Simulation summary

Q: What does r²SCAN+D3(BJ) give for Hf3Br2Cl4 (P3m1) (-2.25% biaxial strain in the (0001) plane) (remark: doubtful: two programs disagree under rev-vdW-DF2)?
A: The strain energy per atom is 14.03 meV atom⁻¹.

Task: estimate the r²SCAN+D3(BJ) result for NbSn3Se7Te (P3m1).
Answer: computed band gap 0.00 eV

Q: What does HSE06 give for TiCo (Pnma)?
A: The electronic DOS in a window of about ±0.2 eV centered on the Fermi energy is 0.334 states/eV per atom.

Task: estimate the HSE06 result for Zr3TaNb8 (R3m) (on the lattice of Zr3TaCr8).
Answer: computed band gap 0.00 eV

Q: What does HSE06+D3 give for C10H12N4O5S (P1) (remark: doubtful)?
A: The mh* (harmonic average over directions) is 5.521 m₀.

Task: estimate the LDA result for Fe (elemental iron) (Fm-3m) (+2.4% shear strain between [001] and [110]).
Answer: magnetic moment per atom 0.00 μB per atom
When unstrained Fe (Im-3m) is measured, the saturation moment per atom is 2.2 μB (bulk).

Q: What does r²SCAN give for Zr2CdN (Cmcm) (on the lattice of Zr2ZnN)?
A: The elastic-constant Debye temperature TD is 474.1 K.

Q: What does GW (G0W0@r²SCAN) give for GaInPAs (I-4m2)?
A: The computed band gap is 1.02 eV.

Task: estimate the MS2 result for MnPtGa2 (P4/mmm) (remark: not the ground state).
Answer: V/N 13.9 Å3/atom

Task: estimate the LDA result for ordered Cs1.5Rb1.5Bi (P3m1) (remark: doubtful: it includes the strain energy of another functional's geometry).
Answer: formation energy -0.41 eV per atom

Task: estimate the MS-B86bl result for V2GeO6 (C2/m) (spins alternating (010) planes).
Answer: magnetic moment per atom 0.00 μB per atom

Task: estimate the PBEsol result for Rb2LaSbTe3S (Pm).
Answer: formation energy -1.04 eV per atom

Q: What does r²SCAN give for HfTaNb4B8 (C2/m) (+0.75% biaxial strain in the (001) plane)?
A: The V/N is 10.7 Å3/atom.

Task: estimate the SCAN+rVV10 result for antiperovskite Ba3SnO (+1.5% biaxial strain in the (001) plane).
Answer: V/N 32.7 Å3/atom
In experiments on unstrained Ba3SnO (Pm-3m), the volume is 32.34 Å³/atom (diffraction).

Q: What does PBEsol+D3(BJ) give for Sb2Se2Te (R-3m)?
A: The computed band gap is 0.00 eV.

Q: What does PBEsol give for La2S2HF (P-6m2)?
A: The ε(0) is 17.2.

Task: estimate the r²SCAN result for Ba3ZnAs2O (P4/mmm) (at 0.5 GPa).
Answer: optical absorption threshold at 10 per micron 1.944 eV, R at 589 nm 23.96 %, n at 589 nm 2.799, k at 589 nm 0.539, n at 193 nm 1.524 and k at 193 nm 1.677

Task: estimate the rSCAN result for Fe4Co3PtB4 (Amm2).
Answer: magnetic moment per atom 1.14 μB per atom

Q: What does r²SCAN give for Al6GaP4As3 (R3m) (+0.8% biaxial strain in the (0001) plane)?
A: The mh* (harmonic average over directions) is 0.318 m₀, the strain energy per atom is 1.590 meV atom⁻¹ and the average of the two in-plane principal stresses (tension taken as positive) is 1.487 GPa.

Task: estimate the r²SCAN result for a two-dimensional (2D) nanosheet of SnS2 (tin(IV) sulfide) (+2.4% biaxial strain in its plane).
Answer: strain energy per atom 12.74 meV atom⁻¹ and avg. in-plane σ2D (tension > 0) 2.122 N/m

Task: estimate the HSE06+D3 result for Hf4TiSSe9 (Cm).
Answer: computed band gap 0.86 eV

Task: estimate the r²SCAN result for MnNiGe (P6_3/mmc) (spins parallel).
Answer: magnetic moment per atom 1.28 μB per atom

Q: What does LDA give for cubic lanthanum aluminum oxide (Pm-3m)?
A: The V/N is 10.5 Å3/atom.
When LaAlO3 (Pm-3m) is measured, the volume is 11.11 Å³/atom (diffraction).

Q: What does r²SCAN give for ZnO (zinc(II) oxide) (P3m1)?
A: The a-axis length is 3.231 Å, the cell length c is 13.14 Å, the density is 5.688 g/cm^3, the average nearest-neighbor distance is 1.975 Å, the shortest center-to-vertex distance in the O coordination polyhedron is 1.973 Å and the longest O–X distance (X = first-shell neighbor) is 1.978 Å.
In the lab, ZnO (zincite, P63mc) shows a density of 5.675 g/cm³ (298 K, theoretical, from X-ray diffraction).

Q: What does r²SCAN give for Sr2HfZrP4 (P-1)?
A: The formation energy is -1.23 eV per atom.

Task: estimate the PET-OMat-S (machine-learned potential) result for Ti3Ni2Cu2Al (Pmm2).
Answer: V/N 13.7 Å3/atom

Q: What does HSE06 give for InAl2P2Bi (Imm2) (on the lattice of InAl2P2Sb)?
A: The computed band gap is 0.53 eV.

Task: estimate the AM05 result for Sr5Bi2OSe (P4/mmm).
Answer: V/N 31.6 Å3/atom

Q: What does r²SCAN give for CrZn3 (I4/mmm) (spins alternating (001) planes)?
A: The V/N is 14.4 Å3/atom.

Task: estimate the TPSS result for TiTaNbN3 (P3m1).
Answer: V/N 10.5 Å3/atom

Task: estimate the HSE06 result for Ca2PbO4 (calcium orthoplumbate) (I4/mmm).
Answer: density 5.542 g/cm^3, average nearest-neighbor distance 2.112 Å, a-axis length 4.196 Å, cell length c 11.96 Å and average distance from the Pb site to its 6 nearest neighbors 2.099 Å

Task: estimate the MACE-MPA-0 (machine-learned potential) result for CdZn2O3 (I-4m2).
Answer: V/N 13.8 Å3/atom